Computed values

According to HSEsol, cubic Cs2TeI6 [Fm-3m] (under 2 GPa) has a theoretical band-gap energy of 1.64 eV. Experiment gives Cs2TeI6 (Fm-3m) at ambient pressure an optical gap of 1.59 eV (approximate, UV-visible diffuse reflectance).
At the DFT-HSE06 level, cubic CaP6 [Pm-3m] shows a theoretical band-gap energy of 0.00 eV.
At the LDA (VWN) level, CuNi2Si [Fm-3m] (on the lattice of LiNi2Si) shows a theoretical band-gap energy of 0.00 eV.
At the PW91 level, rock-salt CsCl [Fm-3m] shows a theoretical band-gap energy of 5.06 eV. In experiments on CsCl (Pm-3m), the band gap is 8.3 eV.
According to GLLB-SC, antifluorite Li2O (under 10 GPa) has a theoretical band-gap energy of 9.42 eV. As measured, Li2O (Fm-3m) at ambient pressure has an optical gap of 6.6 eV (optical absorption).
At the DFT-PBEsol level, AgCs2SbBr6 double perovskite [Fm-3m] shows a theoretical band-gap energy of 0.63 eV. As measured, it has a band gap of 1.64 eV (double perovskite, indirect).
At the DFT-r2SCAN level, fcc Al (+0.8% isotropic strain within the (111) plane) shows a theoretical band-gap energy of 0.00 eV. Experiment gives unstrained Al (Fm-3m) a band gap of 0 eV (a metal, no gap).
According to PBE0@PBE, rhombohedral ZnCdS2 [R3m] has a theoretical band-gap energy of 3.09 eV.
At the DFT-HSE06 level, tetragonal LiKSe [P4/nmm] (-0.75% isotropic strain within the (110) plane) shows a theoretical band-gap energy of 3.73 eV.
At the PBE0 level, GaAl2NP2 [P3m1] (-1.5% biaxial strain in the (0001) plane) shows a theoretical band-gap energy of 1.51 eV.
According to vdW-DF2, rock-salt ZrN [Fm-3m] (uniaxially strained by +0.5% along [110]) has a theoretical band-gap energy of 0.00 eV. In the lab, unstrained ZrN (NaCl type, Fm-3m) shows a band gap of 0 eV (a metal, no gap).
At the RPBE level, zinc-blende ZnSe [F-43m] (+2% (111) biaxial strain, out-of-plane dimension fixed) shows a theoretical band-gap energy of 0.98 eV. As measured, unstrained ZnSe (F-43m) has a band gap of 2.8 eV (0 K).
According to DFT (LDA), cubic HgCd3Se4 [P-43m] (remark: doubtful: the gap is so narrow that the bands may be crossed or inverted) has a theoretical band-gap energy of 0.02 eV.
At the HSE06@PBE level, rhombohedral YRbS2 [R-3m] shows a theoretical band-gap energy of 3.33 eV. In experiments on YRbS2 (R-3m), the band gap is 4.04 eV (doped, band edge in photoluminescence excitation).
At the DFT-r2SCAN level, bcc Li (under 3 GPa) shows a theoretical band-gap energy of 0.00 eV. In the lab, Li (bcc, Im-3m) at ambient pressure shows a band gap of 0 eV (a metal, no gap).
According to WC, half-Heusler MgPtSb [F-43m] has a theoretical band-gap energy of 0.00 eV.